First-principles data

We ran r2SCAN meta-GGA on Mg2NiZn7O10 (Cm) and found that its maximum local spin moment is 1.630 Bohr magnetons.
When ordered Ga0.25Al0.75N (C2/m) (+2% (001) biaxial strain) is calculated with GGA-PBEsol, the theoretical VBM–CBM gap is 2.4 eV. As measured, Ga0.25Al0.75N (alloy, wurtzite, P63mc) has a band gap of 5.25 eV (film, 300 K, deep-UV photoluminescence).
We ran PET-OMat-S (machine-learned potential) on ErNi4Ag (F-43m) (-1% (001) biaxial strain) and found that its energy difference ΔE with respect to the unstrained lattice is 1.943 meV atom⁻¹ and its average in-plane normal stress (+ tensile, − compressive) is -2.274 GPa.
When ordered Mg0.5Zn0.5O (C2/m) (-1.5% (001) biaxial strain) is calculated with GGA-PBEsol, the cell volume per atom is 9 Å^3/atom.
We ran GGA-PBEsol on MoTiN2 (P-6m2) (on the lattice of ZrTiN2) and found that its N(E) within ~0.2 eV of E_F is 0.713 states/eV per atom and its average v_F is 3.023 10⁵ m/s.
We ran PET-OMat-S (machine-learned potential) on TiTaNbAl9 (Fmm2) and found that its cell volume per atom is 16 Å^3/atom.
We ran MACE-MPA-0 (machine-learned potential) on MnFePdNi5 (P4/mmm) and found that its cell volume per atom is 12 Å^3/atom.
When Cd3S2Se (P-3m1) is calculated with DFT-LDA, the N(E) within ~0.2 eV of E_F is 0.204 states/eV per atom, the Voigt–Reuss–Hill shear modulus is 38.50 GPa, the aggregate Young's modulus Y (VRH) is 100.8 GPa, the elastic modulus C11 is 135.7 GPa, the elastic modulus C12 is 60.17 GPa and the elastic modulus C13 is 68.43 GPa.